First-principles data

Crystal; Symmetry; Theory; Result; measured
AgCrSe2 (silver chromium diselenide); Fd-3m, #227; DFT (PBE); magnetic moment 0.75 Bohr magnetons per atom; AgCrSe2 (hexagonal delafossite-type, polar R3m): saturation moment per atom = 0.7 μB (single crystal, in a saturating field, pulsed-field magnetization)
CsIrO4; Ima2; r²SCAN+rVV10; "maximum local magnetic moment 0.55 Bohr magnetons; magnetisation μ0M 0.00 T; ferromagnetic stabilization energy relative to the lowest competing magnetic order -4 meV per magnetic atom"; -